Calculated properties

## B1 YSe
PBEsol results
electronic density of states near the Fermi level (within about 0.2 eV): 0.484 states/eV per atom
average Fermi velocity: 8.709 10⁵ m/s
Voigt–Reuss–Hill shear modulus: 35.84 GPa
aggregate Young's modulus Y (VRH): 94.61 GPa
second-order elastic constant C<sub>11</sub>: 221.0 GPa
second-order elastic constant C<sub>12</sub>: 20.89 GPa

## TiMoC (titanium molybdenum carbide) (I4<sub>1</sub>md)
PBEsol results
electronic density of states near the Fermi level (within about 0.2 eV): 0.679 states/eV per atom
Voigt–Reuss–Hill shear modulus: 83.38 GPa
aggregate Young's modulus Y (VRH): 220.9 GPa
second-order elastic constant C<sub>11</sub>: 459.9 GPa
second-order elastic constant C<sub>12</sub>: 141.8 GPa
second-order elastic constant C<sub>13</sub>: 112.3 GPa

## alpha-MoB<sub>2</sub> (P6/mmm), 8 GPa
PBE results
electronic density of states near the Fermi level (within about 0.2 eV): 0.485 states/eV per atom
average Fermi velocity: 6.533 10⁵ m/s

## AuPd<sub>2</sub>In intermetallic (P-3m1), lattice fixed to that of AuAg<sub>2</sub>In
LDA+SOC results
electronic density of states near the Fermi level (within about 0.2 eV): 0.540 states/eV per atom

## NbVCN (P3m1)
PBE results
electronic density of states near the Fermi level (within about 0.2 eV): 0.525 states/eV per atom
average Fermi velocity: 3.454 10⁵ m/s

## rutile OsO<sub>2</sub>
PBE results
remark: doubtful
electronic density of states near the Fermi level (within about 0.2 eV): 0.502 states/eV per atom

## CoTe (cobalt telluride) (P6<sub>3</sub>/mmc)
WC+SOC results
remark: doubtful
electronic density of states near the Fermi level (within about 0.2 eV): 0.796 states/eV per atom

## PtRh intermetallic (P-3m1)
PBE results
electronic density of states near the Fermi level (within about 0.2 eV): 1.784 states/eV per atom
average Fermi velocity: 3.259 10⁵ m/s
free-carrier plasma energy averaged over all directions: 7.070 eV
Drude ħω_p (ab-plane component): 7.327 eV
ħω_p,c: 6.527 eV
mean ρ<sub>0</sub> × λ over crystal directions: 4.684 10⁻¹⁶ Ω m²

## rock salt ScAs (Fm-3m), biaxially strained by +2.4% in the (001) plane
PBE results
electronic density of states near the Fermi level (within about 0.2 eV): 0.136 states/eV per atom
free-carrier plasma energy averaged over all directions: 2.906 eV
Drude ħω_p (ab-plane component): 2.843 eV
ħω_p,c: 3.027 eV
mean ρ<sub>0</sub> × λ over crystal directions: 41.60 10⁻¹⁶ Ω m²
basal-plane ρλ: 43.21 10⁻¹⁶ Ω m²

## purple gold (Al<sub>2</sub>Au), biaxially strained by +2% in the (001) plane
PBEsol results
electronic density of states near the Fermi level (within about 0.2 eV): 0.304 states/eV per atom
average Fermi velocity: 10.57 10⁵ m/s
free-carrier plasma energy averaged over all directions: 7.527 eV
Drude ħω_p (ab-plane component): 7.636 eV
ħω_p,c: 7.303 eV
mean ρ<sub>0</sub> × λ over crystal directions: 10.28 10⁻¹⁶ Ω m²

## Al<sub>3</sub>N<sub>2</sub>Sb (P3m1)
PW91 results
electronic density of states near the Fermi level (within about 0.2 eV): 0.170 states/eV per atom

## CsCl-type CuPd
r2SCAN results
remark: doubtful
electronic density of states near the Fermi level (within about 0.2 eV): 0.528 states/eV per atom

## GaInAsSb (P4mm)
PBEsol results
electronic density of states near the Fermi level (within about 0.2 eV): 0.367 states/eV per atom
average Fermi velocity: 8.177 10⁵ m/s

## Ni<sub>3</sub>Ge (nickel germanide) (Pm-3m), lattice fixed to that of Ni<sub>3</sub>Sn
LDA+SOC results
remark: doubtful: the average over energy may be far from the value at the Fermi level itself, and can even change the other way
electronic density of states near the Fermi level (within about 0.2 eV): 0.707 states/eV per atom

## MgCu<sub>2</sub>Ge (magnesium copper germanide) (Fm-3m)
AM05 results
electronic density of states near the Fermi level (within about 0.2 eV): 0.246 states/eV per atom
average Fermi velocity: 7.409 10⁵ m/s

## Li<sub>2</sub>AgPb intermetallic (F-43m)
PBEsol results
electronic density of states near the Fermi level (within about 0.2 eV): 0.264 states/eV per atom
average Fermi velocity: 10.23 10⁵ m/s
Voigt–Reuss–Hill shear modulus: 19.72 GPa
aggregate Young's modulus Y (VRH): 52.03 GPa
second-order elastic constant C<sub>11</sub>: 56.47 GPa
second-order elastic constant C<sub>12</sub>: 43.64 GPa

## CsCl-type AlIr, -1.5% equibiaxial strain in (001), other strain components zero
optB86b-vdW results
electronic density of states near the Fermi level (within about 0.2 eV): 0.255 states/eV per atom
free-carrier plasma energy averaged over all directions: 4.367 eV
Drude ħω_p (ab-plane component): 4.255 eV
ħω_p,c: 4.581 eV
mean ρ<sub>0</sub> × λ over crystal directions: 23.34 10⁻¹⁶ Ω m²
basal-plane ρλ: 26.40 10⁻¹⁶ Ω m²

## CdSe (P63/mmc)
WC results
electronic density of states near the Fermi level (within about 0.2 eV): 0.030 states/eV per atom

## Cu3Au-type Cu<sub>3</sub>Pt, +1.2% uniaxial strain parallel to [001]
PBE results
electronic density of states near the Fermi level (within about 0.2 eV): 0.449 states/eV per atom
average Fermi velocity: 5.148 10⁵ m/s

## IrO<sub>2</sub> (iridium oxide) (P4<sub>2</sub>/mnm), 4.5 GPa
RPBE results
electronic density of states near the Fermi level (within about 0.2 eV): 0.500 states/eV per atom

## Au
LDA results
electronic density of states near the Fermi level (within about 0.2 eV): 0.282 states/eV per atom
average Fermi velocity: 13.43 10⁵ m/s
Voigt–Reuss–Hill shear modulus: 26.58 GPa
aggregate Young's modulus Y (VRH): 76.23 GPa
second-order elastic constant C<sub>11</sub>: 212.7 GPa
second-order elastic constant C<sub>12</sub>: 183.4 GPa
lab value: shear modulus 27 GPa, Young's modulus 80 GPa (fcc, 293 K), C11 192.44 GPa (single crystal, 296.5 K), C12 157 GPa (fcc, single crystal, 298 K)

## cubic TaC
PBEsol results
electronic density of states near the Fermi level (within about 0.2 eV): 0.308 states/eV per atom
average Fermi velocity: 9.815 10⁵ m/s
free-carrier plasma energy averaged over all directions: 8.286 eV
mean ρ<sub>0</sub> × λ over crystal directions: 6.963 10⁻¹⁶ Ω m²
lab value: plasma energy 7.9 eV (fit to optical phase data)

## ZrWTi<sub>2</sub>Si<sub>4</sub> (zirconium tungsten titanium silicide) (I-4m2)
r2SCAN results
electronic density of states near the Fermi level (within about 0.2 eV): 0.524 states/eV per atom

## α′-InAg<sub>3</sub>
r2SCAN results
electronic density of states near the Fermi level (within about 0.2 eV): 0.283 states/eV per atom
average Fermi velocity: 12.99 10⁵ m/s
free-carrier plasma energy averaged over all directions: 8.566 eV
mean ρ<sub>0</sub> × λ over crystal directions: 9.162 10⁻¹⁶ Ω m²

## AgCuSn intermetallic (R3m)
PBEsol results
electronic density of states near the Fermi level (within about 0.2 eV): 0.331 states/eV per atom
average Fermi velocity: 9.404 10⁵ m/s
Voigt–Reuss–Hill shear modulus: 21.47 GPa
aggregate Young's modulus Y (VRH): 59.67 GPa
second-order elastic constant C<sub>11</sub>: 103.9 GPa
second-order elastic constant C<sub>12</sub>: 76.14 GPa

## Zr2CN (P4/mmm)
PBEsol results
electronic density of states near the Fermi level (within about 0.2 eV): 0.251 states/eV per atom
average Fermi velocity: 8.016 10⁵ m/s
Voigt–Reuss–Hill shear modulus: 182.9 GPa
aggregate Young's modulus Y (VRH): 442.5 GPa
second-order elastic constant C<sub>11</sub>: 491.3 GPa
second-order elastic constant C<sub>12</sub>: 161.9 GPa

## Cu<sub>3</sub>Sn intermetallic (Fm-3m), lattice fixed to that of Cu<sub>3</sub>Al
r2SCAN+SOC results
electronic density of states near the Fermi level (within about 0.2 eV): 0.176 states/eV per atom
average Fermi velocity: 13.78 10⁵ m/s

## Al<sub>3</sub>Ag intermetallic (P4/mmm)
PBE results
electronic density of states near the Fermi level (within about 0.2 eV): 0.320 states/eV per atom
average Fermi velocity: 10.95 10⁵ m/s

## NbGe<sub>3</sub> (niobium germanide) (I4/mmm), lattice fixed to that of NbGa<sub>3</sub>
WC results
electronic density of states near the Fermi level (within about 0.2 eV): 0.690 states/eV per atom
average Fermi velocity: 5.137 10⁵ m/s

## Al<sub>2</sub>Zr<sub>4</sub>CN (P-3m1)
WC results
electronic density of states near the Fermi level (within about 0.2 eV): 0.391 states/eV per atom

## C54 TiSi2 (Fddd), +1.5% uniaxial strain along [010], other dimensions held
LDA results
electronic density of states near the Fermi level (within about 0.2 eV): 0.358 states/eV per atom
strain energy per atom: 3.148 meV/atom
uniaxial stress (+ tensile, − compressive): 4.800 GPa

## YAs (yttrium arsenide) (Fm-3m), lattice fixed to that of YSb
BLYP results
electronic density of states near the Fermi level (within about 0.2 eV): 0.057 states/eV per atom